rhombohedral HgIn4Sb4Te [R3m] by SOGGA → calculated bandgap 0.0 eV
rhombohedral TiAg2Al4 [R-3m] by DFT-PBEsol → electronic DOS in a window of about ±0.2 eV centered on the Fermi energy 0.403 states/eV per atom
Ag2Cr3TaS8 [R-3m], spins parallel by PBEsol+SOC → net magnetization 0.6 Bohr magnetons per atom
2H-silver aluminate, sheared by +3.6% between the [11-20] and [1-100] axes by WC (remark: doubtful) → hole effective mass mh* harmonically averaged over directions 1.954 m_0
CoNi3Mn2 [P3m1] by DFT (r2SCAN) → electronic DOS in a window of about ±0.2 eV centered on the Fermi energy 1.124 states/eV per atom, spin polarization near the Fermi level -28.79 %, largest atomic spin magnetic moment 2.258 Bohr magnetons
hexagonal LuTiZr6 [P-6m2] by MACE-MPA-0 (machine-learned potential) → average volume per atom 23 Å³ per atom
triclinic C16H4Cl4N4 [P-1], biaxial ε∥ = +1%, (001) plane by rVV10 (remark: doubtful) → hole effective mass mh* harmonically averaged over directions 1.346 m_0
C6H7N3OS [P21/c], at 4 GPa by DD-r2SCANH → calculated Eg^dir 4.115 eV
tetragonal HgCu5 [P4/mmm] by RPA@r2SCAN → relative energy E_rel (reference: P-62m structure) 2.68 meV/atom
monoclinic HfPoSe4 [P2/m] by LAK → hole effective mass mh* harmonically averaged over directions 0.379 m_0
orthorhombic Ta3W2Si3 [Imm2] by PET-OMat-S (machine-learned potential) → heat of formation 0.0 eV/atom
triclinic SrSbS4 [P-1] by TASK → hole effective mass mh* harmonically averaged over directions 1.108 m_0
YCuGa [C2/m] by hybrid DFT (HSE06) → average volume per atom 19 Å³ per atom
trigonal Sn3Mn3Se2Te4 [P3m1] by DFT-PBEsol → heat of formation 0.0 eV/atom
tetragonal Li2SrGeSe4 [I-42m] by AM05 → average volume per atom 24 Å³ per atom
Sn3Ge3Se5Te [P4mm], -1.6% biaxial strain in the (001) plane by SOGGA11 → average volume per atom 23 Å³ per atom
tetragonal lead molybdate [I4_1/a], pressurized to 16 GPa by DFT (r2SCAN) → hole effective mass mh* harmonically averaged over directions 0.961 m_0, elastic stiffness c11 190.3 GPa, elastic stiffness c12 156.6 GPa, elastic stiffness c13 101.8 GPa, elastic stiffness c33 156.4 GPa [experimental value: PbMoO4 (I41/a) at ambient pressure: C33 91.7 GPa (experiment of Coquin 1971); PbMoO4 (I41/a) at ambient pressure: C12 68.3 GPa (single crystal), C13 52 GPa (single crystal); PbMoO4 (wulfenite, I41/a) at ambient pressure: C11 108 GPa (single crystal, 298 K)]
Ag2VPO6 [C2/m] by DFT-PBEsol → average volume per atom 12 Å³ per atom [experimental value: volume 12.33 Å³/atom (diffraction)]
monoclinic Ta2CoAl4 [Cm] by r2SCAN+rVV10 (remark: doubtful: it includes the strain energy of another functional's geometry) → heat of formation -0.2 eV/atom
In2AlN2As [P3m1], +1% biaxial strain in the (0001) plane by DFT (r2SCAN) (remark: doubtful) → strain energy 1.991 meV/atom
Sn6Ge7Si3 [Pm] by DFT (r2SCAN) → a-axis length 7.312 Å, lattice constant b 4.209 Å, c lattice constant 13.86 Å, density 5.081 g/cc, average nearest-neighbor distance ⟨dNN⟩ 2.526 Å, lattice angle β of the conventional cell 90.09 deg
hexagonal ZrSiC2 [P6_3mc] by DFT-PBEsol (remark: without LO-TO splitting) → top zone-centre optical mode 799 cm-1
cubic Al6In2N [Fm-3m] by DFT-PBEsol (remark: doubtful) → electronic DOS in a window of about ±0.2 eV centered on the Fermi energy 0.289 states/eV per atom
tetragonal CuCa2GaTe4 [I-42m] by MACE-MPA-0 (machine-learned potential) → lowest zone-center optical phonon frequency (negative if imaginary) 38.36 cm-1